DFT results

Calculations on CaCo$_{2}$Ge$_{2}$ (I4/mmm, No. 139) with HSEsol yield an average volume per atom of 15 Å3/atom. Calculations on Hf3Al2B4 (R32) with PBEsol yield an average volume per atom of 12 Å3/atom. With HSE06, we obtain for W$_{4}$Ti$_{3}$ (R3m, No. 160) an average volume per atom of 16 Å3/atom. Calculations on Ta$_{2}$Co (I4/mcm, No. 140) (+1% biaxial strain in the (110) plane) with EAM (force field) yield an average volume per atom of 16 Å3/atom. When unstrained Ta2Co (I4/mcm) is measured, the volume is 15.49 Å³/atom (diffraction). With PET-OMat-S (machine-learned potential), we obtain for Cu$_{2}$GeSSe$_{2}$ (Cmc2$_{1}$, No. 36) an average volume per atom of 21 Å3/atom. With PET-MAD-S 1.6 (machine-learned potential), we obtain for LaGa6Pd (P4/mmm) an average volume per atom of 19 Å3/atom. Calculations on In3AlS6 (R3) with r2SCAN yield an average volume per atom of 21 Å3/atom. With HSE06, we obtain for half-Heusler MgPtSb (F$\bar{4}$3m, No. 216) an average volume per atom of 21 Å3/atom.